DFT results

Ge1 Sn3 Ta4 (P-43m) by PET-OMat-S (machine-learned potential) => lowest optical phonon frequency at Γ (imaginary shown as negative) -45.36 cm^-1
Cs1 K3 Te2 (P-4m2) by DFT-PBEsol => stiffness matrix element C13 8.92 GPa, stiffness matrix element C33 21.79 GPa, stiffness matrix element C44 4.44 GPa, ν (Hill average) 0.323, aggregate compressional wave velocity VP 2.639 km s⁻¹, transverse acoustic velocity vT in polycrystalline form 1.351 km s⁻¹
Ca2 K1 O5 Ta1 (Immm) by vdW-DF3-opt2 (remark: without LO-TO splitting) => ω_max(Γ) 731 cm^-1
Cd2Hg2S3Te (Pm) by PET-MAD-S 1.6 (machine-learned potential) => Voigt–Reuss–Hill shear modulus 12.98 GPa, Hill Young's modulus EH 35.93 GPa, highest zone-center phonon frequency of the computed cell 274.3 cm^-1, ν (Hill average) 0.384, aggregate compressional wave velocity VP 3.297 km s⁻¹, transverse acoustic velocity vT in polycrystalline form 1.433 km s⁻¹
Pd1 Rh1 Zn2 (P4/mmm) by rSCAN (remark: doubtful) => ⟨vF⟩ 8.123 10⁵ m/s
high-cristobalite AlPO4 by DFT-r2SCAN => atomic volume 17.4 Å³/atom; vs experimental value: AlPO4 (P3221): volume 12.88 Å³/atom (298 K, diffraction)
Pb2 S3 Sn1 (Immm), +0.5% biaxial strain parallel to (010) by DFT-HSE06 => computed minimum direct band gap 0.408 eV, total energy per atom referenced to zero strain 0.602 meV per atom, mean in-plane stress σ∥ (positive = tensile) 0.731 GPa
Bi2 Ga3 In2 P3 (R3m) by DFT-PBEsol (remark: without LO-TO splitting) => ω_max(Γ) 341 cm^-1
Cl2 Hg1 Sb2 Se2 (C2/m) by evGW@r2SCAN => computed bandgap energy 1.78 eV
LiTaIrAl (F-43m) by DFT (LDA) => formation enthalpy -0.67 eV per atom
Cs3 F1 O4 Te1 (P-43m) by WC (remark: doubtful) => hole eff. mass (directional harmonic avg.) 2.622 m0
Cd1 Hg4 S3 Te2 (Cm) by Stillinger-Weber (force field) => atomic volume 28.2 Å³/atom
Al1 Ga1 Se2 (Pnma) by TASK => computed bandgap energy 2.09 eV
Rb4 Sb2 Zn1 (R-3m) by DFT-PBEsol (remark: doubtful) => hole eff. mass (directional harmonic avg.) 1.680 m0
Br1 C1 Cl1 N2 Sr2 (Cm) by DFT (LDA) (remark: doubtful) => hole eff. mass (directional harmonic avg.) 1.541 m0
InB2P2Sb (P3m1) by revTPSS => atomic volume 18.1 Å³/atom
Ge1 Pb5 Sn2 (Pm), +4.5% biaxial strain parallel to (001) by HSE03 => density of electronic states g(E) within roughly 0.2 eV on either side of the Fermi level 0.196 states/eV per atom, total energy per atom referenced to zero strain 30.76 meV per atom, mean in-plane stress σ∥ (positive = tensile) 2.668 GPa
Hf1 N2 Sc1 (P6_3/mmc) by OFR2 => density of electronic states g(E) within roughly 0.2 eV on either side of the Fermi level 0.281 states/eV per atom
Hg1 Te1 (P4_2/mnm), +1.5% biaxial strain parallel to (001) by r2SCAN+rVV10 => atomic volume 37.6 Å³/atom; vs experimental value: unstrained Hg1 Te1 (F-43m): volume 33.70 Å³/atom (diffraction)
CuAl2-type Zr2Ni, +2.25% uniaxial strain parallel to [110] by LAK => computed bandgap energy 0.00 eV; vs experimental value: unstrained Zr2Ni (I4/mcm): band gap 0 eV (a metal, no gap)
As1 Br1 Sr2 (R-3m), +1.2% biaxial strain parallel to (0001) by DFT-r2SCAN => computed minimum direct band gap 1.832 eV
PtNbSe4 (P2/m), on the lattice of ZrNbSe4 by r2SCAN+D3(BJ) => mean nearest-neighbour (NN) spacing 2.548 angstrom, Pt-site bond length averaged over the 6 nearest neighbours 2.540 angstrom
Ag2 Cu2 La1 Lu1 Zn6 (Imm2), +0.8% biaxial strain parallel to (010) by DFT-r2SCAN => maximum first-shell bond length around lutetium 3.021 angstrom, (010) out-of-plane strain -0.636 %
C1 Sn3 (R-3m) by LDA (VWN) => density of electronic states g(E) within roughly 0.2 eV on either side of the Fermi level 0.395 states/eV per atom